Simulation summary

Compound  Symmetry  Case  Functional  Remark  Result  expt.
SnPt2SSe5  P3m1  (0001) plane strained biaxially by -3.6%  HSE06+D3  -  unit cell dimension a 3.574 Å; lattice parameter c 17.88 Å; crystal density 7.855 g cm⁻³; average nearest-neighbor distance 2.508 Å; distance from selenium to the closest atom in its first coordination shell 2.460 Å; maximum distance from Se to its first-shell neighbors 2.640 Å  -
CdZrSi2O7  C2  -4.5% axial strain in the [100] direction  HSE  -  unit cell dimension a 6.506 Å; cell parameter along the b axis 8.767 Å; lattice parameter c 4.813 Å; crystal density 4.613 g cm⁻³; average nearest-neighbor distance 1.715 Å; distance from cadmium to the closest atom in its first coordination shell 2.201 Å  -
CrCo3  I4/mmm  (001) plane strained biaxially by -0.5%  GGA-PBEsol  doubtful  unit cell dimension a 3.430 Å; lattice parameter c 6.917 Å; crystal density 9.338 g cm⁻³; average nearest-neighbor distance 2.425 Å; distance from chromium to the closest atom in its first coordination shell 2.425 Å; maximum distance from Cr to its first-shell neighbors 2.435 Å  -
CrCoF6  R-3  -  r²SCAN  -  unit cell dimension a 4.928 Å; lattice parameter c 13.23 Å; crystal density 4.026 g cm⁻³; average nearest-neighbor distance 1.881 Å  -
LaMoN3  P21/m  (001) plane strained biaxially by +2%  HSE  -  unit cell dimension a 5.901 Å; cell parameter along the b axis 3.953 Å; lattice parameter c 7.752 Å; crystal density 5.420 g cm⁻³; average nearest-neighbor distance 1.967 Å; distance from lanthanum to the closest atom in its first coordination shell 2.431 Å  -
V3B4  Immm  pressurized to 4 GPa  r²SCAN  -  unit cell dimension a 2.958 Å; cell parameter along the b axis 3.013 Å; lattice parameter c 13.11 Å; crystal density 5.574 g cm⁻³; average nearest-neighbor distance 1.944 Å; distance from boron to the closest atom in its first coordination shell 1.719 Å  V3B4 (D7b, orthorhombic, Immm) at ambient pressure: density = 5.44 g/cm³ (calculated from the unit cell); V3B4 (Immm): a = 2.986, b = 3.03, c = 13.18 Å (diffraction, on the paper's own axes)
ordered Sc0.75Al0.25N  P2/m  (100) plane strained biaxially by +0.75%  r²SCAN  -  unit cell dimension a 5.399 Å; cell parameter along the b axis 3.140 Å; lattice parameter c 10.41 Å; crystal density 4.165 g cm⁻³; average nearest-neighbor distance 2.166 Å; distance from nitrogen to the closest atom in its first coordination shell 2.109 Å  -
beta-lead monoxide  -  -  r²SCAN+rVV10  -  unit cell dimension a 5.917 Å; cell parameter along the b axis 5.501 Å; lattice parameter c 4.721 Å; crystal density 9.646 g cm⁻³; average nearest-neighbor distance 2.234 Å; distance from oxygen to the closest atom in its first coordination shell 2.234 Å  a = 5.893, b = 5.49, c = 4.753 Å (diffraction, on the paper's own axes), density = 9.641 g/cm³ (massicot (β), X-ray density)
V4W4Sn  Imm2  pressurized to 2 GPa  r²SCAN  -  unit cell dimension a 3.136 Å; cell parameter along the b axis 9.301 Å; lattice parameter c 9.369 Å; crystal density 12.86 g cm⁻³; average nearest-neighbor distance 2.606 Å; distance from tin to the closest atom in its first coordination shell 2.750 Å  -
Ta2Mo4C3  C2/m  -  r²SCAN  -  unit cell dimension a 10.88 Å; cell parameter along the b axis 3.071 Å; lattice parameter c 7.134 Å; crystal density 11.14 g cm⁻³; average nearest-neighbor distance 2.129 Å; β (conventional cell) 102.0 degrees  -
C11H7N  P21  (001) plane strained biaxially by +1.5%  r²SCAN+D3(BJ)  -  unit cell dimension a 3.909 Å; cell parameter along the b axis 13.71 Å; lattice parameter c 7.244 Å; crystal density 1.332 g cm⁻³; average nearest-neighbor distance 1.141 Å; distance from hydrogen to the closest atom in its first coordination shell 1.082 Å  -
In3Ga3P2As4  P3m1  (11-20) plane strained biaxially by +0.8%  r²SCAN  -  unit cell dimension a 4.121 Å; lattice parameter c 20.49 Å; crystal density 5.075 g cm⁻³; average nearest-neighbor distance 2.489 Å; distance from gallium to the closest atom in its first coordination shell 2.381 Å; maximum distance from Ga to its first-shell neighbors 2.514 Å  -
ordered Sn0.25Ge0.75O2  C2/m  +1% axial strain in the [100] direction  r²SCAN  -  unit cell dimension a 9.046 Å; cell parameter along the b axis 5.931 Å; lattice parameter c 4.492 Å; crystal density 6.403 g cm⁻³; average nearest-neighbor distance 1.903 Å; distance from germanium to the closest atom in its first coordination shell 1.877 Å  -
Cd4Sb2S  I4/mmm  -  r²SCAN  -  unit cell dimension a 5.264 Å; lattice parameter c 14.04 Å; crystal density 6.191 g cm⁻³; average nearest-neighbor distance 2.624 Å  -
Ga5Al3Te3Se5  P3m1  pressurized to 2 GPa  HSE06+D3  -  unit cell dimension a 3.828 Å; lattice parameter c 32.08 Å; crystal density 4.924 g cm⁻³; average nearest-neighbor distance 2.480 Å; distance from tellurium to the closest atom in its first coordination shell 2.591 Å; maximum distance from Te to its first-shell neighbors 2.593 Å  -
Cs3RbOI2  Immm  (001) plane strained biaxially by +2%  HSE  -  unit cell dimension a 5.851 Å; cell parameter along the b axis 6.024 Å; lattice parameter c 18.95 Å; crystal density 3.749 g cm⁻³; average nearest-neighbor distance 3.150 Å; distance from rubidium to the closest atom in its first coordination shell 2.925 Å  -
PdIn  Pm-3m  (111) plane strained biaxially by -3%  r²SCAN  -  unit cell dimension a 3.247 Å; crystal density 10.76 g cm⁻³; average nearest-neighbor distance 2.770 Å; distance from indium to the closest atom in its first coordination shell 2.770 Å; maximum distance from In to its first-shell neighbors 2.936 Å; strain perpendicular to the (111) plane 3.615 %  unstrained PdIn (CsCl type, Pm-3m): a = 3.246 Å
LaCuGe  P-6m2  (0001) plane strained biaxially by +1.5%  r²SCAN  -  unit cell dimension a 4.303 Å; lattice parameter c 4.213 Å; crystal density 6.763 g cm⁻³; average nearest-neighbor distance 2.742 Å; distance from lanthanum to the closest atom in its first coordination shell 3.257 Å; maximum distance from La to its first-shell neighbors 3.257 Å  -
Sr2BiSbO4BrCl  Pm  pressurized to 4 GPa  HSE  -  unit cell dimension a 6.645 Å; cell parameter along the b axis 4.156 Å; lattice parameter c 7.660 Å; crystal density 5.553 g cm⁻³; average nearest-neighbor distance 2.290 Å; distance from chlorine to the closest atom in its first coordination shell 2.901 Å  -
SiSe2  Ibam  at 4 GPa  HSE06+D3  -  unit cell dimension a 5.592 Å; cell parameter along the b axis 8.916 Å; lattice parameter c 5.709 Å; crystal density 4.340 g cm⁻³; average nearest-neighbor distance 2.258 Å; distance from silicon to the closest atom in its first coordination shell 2.258 Å  SiSe2 (Ibam): a = 5.76, b = 6.03, c = 9.76 Å (diffraction, on the paper's own axes); SiSe2 (Ibam) at ambient pressure: density = 3.65 g/cm³
Fe2CoGe  P4/mmm  -  GGA-PBEsol  -  unit cell dimension a 3.477 Å; lattice parameter c 3.743 Å; crystal density 8.928 g cm⁻³; average nearest-neighbor distance 2.458 Å  -
MgLa2SiO6  R-3  -  r²SCAN  -  unit cell dimension a 5.395 Å; lattice parameter c 13.13 Å; crystal density 6.412 g cm⁻³; average nearest-neighbor distance 1.961 Å  -
V7Rh  I4/mmm  (001) plane strained biaxially by -3%  r²SCAN  -  unit cell dimension a 4.083 Å; lattice parameter c 12.27 Å; crystal density 7.460 g cm⁻³; average nearest-neighbor distance 2.522 Å; distance from vanadium to the closest atom in its first coordination shell 2.508 Å; maximum distance from V to its first-shell neighbors 3.124 Å  -
NiAg4Al5  P3m1  -1% biaxial strain in the (0001) plane  r²SCAN  -  unit cell dimension a 2.851 Å; lattice parameter c 21.94 Å; crystal density 6.719 g cm⁻³; average nearest-neighbor distance 2.675 Å; distance from aluminum to the closest atom in its first coordination shell 2.437 Å; maximum distance from Al to its first-shell neighbors 2.851 Å  -
SiGe5O12  Cm  pressurized to 4.5 GPa  r²SCAN  -  unit cell dimension a 11.75 Å; cell parameter along the b axis 9.255 Å; lattice parameter c 4.644 Å; crystal density 4.169 g cm⁻³; average nearest-neighbor distance 1.689 Å; distance from oxygen to the closest atom in its first coordination shell 1.595 Å  -
TaWMo2Se8  P-6m2  -  r²SCAN+rVV10  -  unit cell dimension a 3.347 Å; lattice parameter c 26.12 Å; crystal density 7.787 g cm⁻³; average nearest-neighbor distance 2.548 Å; distance from molybdenum to the closest atom in its first coordination shell 2.538 Å; maximum distance from Mo to its first-shell neighbors 2.539 Å  -
ordered GeTe0.5Se0.5  P4/mmm  +0.5% axial strain in the [110] direction  r²SCAN+rVV10  -  unit cell dimension a 4.097 Å; lattice parameter c 5.782 Å; crystal density 6.019 g cm⁻³; average nearest-neighbor distance 2.890 Å; distance from tellurium to the closest atom in its first coordination shell 2.890 Å; maximum distance from Te to its first-shell neighbors 2.905 Å  -
WNi7  Fm-3m  -  GGA-PBEsol  -  unit cell dimension a 7.057 Å; crystal density 11.24 g cm⁻³; average nearest-neighbor distance 2.495 Å; distance from tungsten to the closest atom in its first coordination shell 2.495 Å; maximum distance from W to its first-shell neighbors 2.495 Å  -
AlGa3Ge4O14  P1  -  GGA-PBEsol  -  unit cell dimension a 5.352 Å; cell parameter along the b axis 5.391 Å; lattice parameter c 9.834 Å; crystal density 4.741 g cm⁻³; average nearest-neighbor distance 1.759 Å  -
CGe13Si2  P3m1  (0001) plane strained biaxially by -1%  r²SCAN  -  unit cell dimension a 3.861 Å; lattice parameter c 25.72 Å; crystal density 5.063 g cm⁻³; average nearest-neighbor distance 2.339 Å; distance from carbon to the closest atom in its first coordination shell 2.011 Å; maximum distance from C to its first-shell neighbors 2.011 Å  -
MnSnS3  P21/m  moments aligned ferromagnetically  rev-vdW-DF2  -  unit cell dimension a 7.205 Å; cell parameter along the b axis 3.622 Å; lattice parameter c 9.049 Å; crystal density 3.885 g cm⁻³; average nearest-neighbor distance 2.400 Å; β (conventional cell) 102.4 degrees  -
YCoZn4  F-43m  pressurized to 5 GPa  r²SCAN  -  unit cell dimension a 7.047 Å; crystal density 7.769 g cm⁻³; average nearest-neighbor distance 2.617 Å; distance from cobalt to the closest atom in its first coordination shell 2.919 Å; maximum distance from Co to its first-shell neighbors 3.051 Å; dilatation ΔV/V -4.090 %  -